When Ga2AlP2As (P3m1) is calculated with HSE06, the calculated energy band gap is 2.04 eV.

When the hafnium titanium boride HfTiB2 (Pmn21) is calculated with r2SCAN, the calculated energy band gap is 0.00 eV.

We ran HSE06@PBE on W2SSe3 (P-3m1) and found that its calculated energy band gap is 1.07 eV.

We ran HSE06@PBE on the magnesium zinc telluride MgZnTe2 (P-4m2) and found that its calculated energy band gap is 2.41 eV.

We ran PBE0 on the lithium ruthenium nitride LiRuN (P63mc) (+1.6% biaxial strain parallel to (0001)) and found that its calculated energy band gap is 1.33 eV.

When the tin tungsten oxide Sn2WO5 (C2/m) (in the unit cell of Pb2WO5) is calculated with PBEsol, the calculated energy band gap is 2.29 eV.

When HfGeO4 (hafnium germanate) (Pmmn) is calculated with LDA, the calculated energy band gap is 1.60 eV.

When CuAu-ordered InGaSb2 (+0.5% biaxial strain parallel to (001)) is calculated with LDA, the calculated energy band gap is 0.00 eV. Measurements on unstrained Ga0.5In0.5Sb (alloy, F-43m) find a band gap of 0.43 eV.

We ran r2SCAN+rVV10 on the iridium cobalt silicide IrCoSi2 (Pmn21) and found that its calculated energy band gap is 0.00 eV.

We ran mBJ+SOC on SnSi3C4 (P-43m) and found that its calculated energy band gap is 2.39 eV.

We ran optB88-vdW on the yttrium aluminum nitride YAl2N3 (P-3m1) and found that its calculated energy band gap is 0.67 eV.

We ran optB88-vdW on the cadmium zinc oxide CdZnO2 (P-4m2) (remark: doubtful: the gap is so narrow that the bands may be crossed or inverted) and found that its calculated energy band gap is 0.12 eV.

We ran r2SCAN+D3(BJ)-ATM on InTe (indium monotelluride) (P63/mmc) and found that its calculated energy band gap is 0.73 eV. When InTe (P63/mmc) is measured, the band gap is 2.1 eV (film, 1 layer, scanning tunnelling spectroscopy).

When GaAl5P3As3 (Cm) is calculated with PBE0@PBE, the calculated energy band gap is 2.76 eV.

We ran PW91 on the tantalum titanium carbide Ta2TiC3 (P-3m1) and found that its calculated energy band gap is 0.00 eV.

We ran LDA on a two-dimensional crystal of ZrNCl (zirconium nitride chloride) (-0.75% in-plane uniaxial strain perpendicular to the shortest lattice vector) and found that its calculated energy band gap is 1.88 eV.